DFT results

rock salt AgCl (space group Fm-3m), Hg substituting for Ag (Hg_Ag), 25% Hg
functional: GGA-PBE
a: 5.723 Å
average bond length at the dopant site (6 nearest neighbors): 2.861 Å
relative change in volume per atom: 6.407 %

rhombohedral ordered AlP0.5As0.5 (space group R3m)
functional: GGA-PBE
a: 3.971 Å
unit cell dimension c: 19.46 Å
theoretical density: 2.995 g cm⁻³
⟨d_NN⟩: 2.410 Å
shortest interatomic contact: 2.386 Å

rhombohedral ordered Sc0.8Al0.2N (space group R-3m)
functional: GGA-PBEsol
a: 3.109 Å
unit cell dimension c: 37.90 Å

cubic RuCuAl (space group F-43m), Zn substituting for Al (Zn_Al), 1 in 8
functional: GGA-PBE
a: 5.679 Å
average bond length at the dopant site (4 nearest neighbors): 2.452 Å
relative change in volume per atom: 0.025 %

monoclinic Nb2WMo2 (space group C2/m)
functional: GGA-PBEsol
a: 13.14 Å
b: 4.490 Å
unit cell dimension c: 2.761 Å
theoretical density: 11.56 g cm⁻³
⟨d_NN⟩: 2.720 Å
β (conventional cell): 98.07 degrees

LaCo2Ge2 (space group I4/mmm)
functional: r2SCAN meta-GGA
a: 4.026 Å
unit cell dimension c: 10.49 Å
theoretical density: 7.854 g cm⁻³
⟨d_NN⟩: 2.506 Å
shortest interatomic contact: 2.336 Å
experimental value: a = 4.11, c = 10.26 Å (powder X-ray diffraction)

trigonal ordered PtS0.4Se1.6 (space group P-3m1)
functional: PBE+D3(BJ)
a: 3.731 Å
unit cell dimension c: 23.91 Å

tetragonal ordered Hf0.25Zr0.75O2 (space group I-42m), Y substituting for Zr (Y_Zr) (site 1 of 2), 1 in 6
functional: GGA-PBE
a: 5.172 Å
unit cell dimension c: 10.57 Å
average bond length at the dopant site (4 nearest neighbors): 2.272 Å
relative change in volume per atom: 2.545 %

trigonal PtSSe (space group P-3m1)
functional: PBE+D3(BJ)
a: 3.672 Å
unit cell dimension c: 9.521 Å

antifluorite Li2Se
functional: GGA-PBEsol
a: 5.952 Å
theoretical density: 2.924 g cm⁻³
⟨d_NN⟩: 2.578 Å
shortest interatomic contact: 2.578 Å
experimental value: a = 6.017 Å (295 K), density 2.91 g/cm³

cubic La4Bi3 (space group I-43d), Y substituting for La (Y_La), 1 in 16
functional: GGA-PBE
a: 9.857 Å
average bond length at the dopant site (9 nearest neighbors): 3.505 Å
relative change in volume per atom: -0.915 %

cubic TeS3 (space group Im-3m)
functional: GGA-PBE
a: 5.509 Å

FeNi2 (space group I4/mmm)
functional: GGA-PBEsol
a: 2.473 Å
unit cell dimension c: 10.44 Å

monoclinic ordered Sn0.25Si0.75 (space group C2/m)
functional: GGA-PBE
a: 15.24 Å
b: 3.961 Å
unit cell dimension c: 7.098 Å

w-BN (space group P63mc), Si substituting for B, 1 in 18
functional: GGA-PBEsol
a: 2.564 Å
unit cell dimension c: 4.260 Å
average bond length at the dopant site (4 nearest neighbors): 1.706 Å
relative change in volume per atom: 3.060 %

Cu2As (space group P4/nmm), P substituting for As, 25% P
functional: GGA-PBEsol
a: 3.719 Å
unit cell dimension c: 5.825 Å
average bond length at the dopant site (9 nearest neighbors): 2.512 Å
relative change in volume per atom: -2.190 %

MoSeTe (space group P-3m1)
functional: rev-vdW-DF2
a: 3.418 Å
unit cell dimension c: 13.56 Å
theoretical density: 7.321 g cm⁻³
⟨d_NN⟩: 2.610 Å
mean layer spacing: 6.781 Å

monoclinic ordered In0.5Al0.5N (space group Cm), Si substituting for N (Si_N) (site 2 of 6), 1 in 18
functional: GGA-PBE
a: 11.30 Å
b: 3.384 Å
unit cell dimension c: 9.556 Å
average bond length at the dopant site (4 nearest neighbors): 2.363 Å
relative change in volume per atom: 4.679 %

MgCdSn2O6 (space group R3), Bi substituting for Sn (site 1 of 2), 1 in 8
functional: r2SCAN meta-GGA
a: 5.428 Å
unit cell dimension c: 14.47 Å
average bond length at the dopant site (6 nearest neighbors): 2.226 Å
relative change in volume per atom: 1.899 %

orthorhombic ordered Zr0.25Ti0.75O2 (space group C222)
functional: GGA-PBE
a: 5.444 Å
b: 10.02 Å
unit cell dimension c: 5.452 Å

paradamite (HZn2AsO5)
functional: GGA-PBEsol
a: 5.580 Å
b: 5.798 Å
unit cell dimension c: 6.782 Å
experimental value: a = 5.638, b = 5.827, c = 6.692 Å (structure refinement, on the paper's own axes)

trigonal ordered W0.5Mo0.5S1.75Se0.25 (space group P3m1), Te substituting for S (Te_S) (site 2 of 7), 1 in 28
functional: PBE+D3(BJ)
a: 3.174 Å
unit cell dimension c: 24.60 Å
average bond length at the dopant site (3 nearest neighbors): 2.696 Å
relative change in volume per atom: 1.476 %

Cd6S5Te (space group P3m1)
functional: GGA-PBEsol
a: 4.197 Å
unit cell dimension c: 20.66 Å

alpha-TiCl3, Co substituting for Ti (Co_Ti), 25% Co
functional: rev-vdW-DF2
a: 5.968 Å
unit cell dimension c: 17.19 Å
average bond length at the dopant site (6 nearest neighbors): 2.402 Å
relative change in volume per atom: -0.854 %